cubic Li2O [No. 225] by GW (G₀W₀@PBE) => theoretical energy gap 7.40 eV [expt.: band gap = 8.0 eV]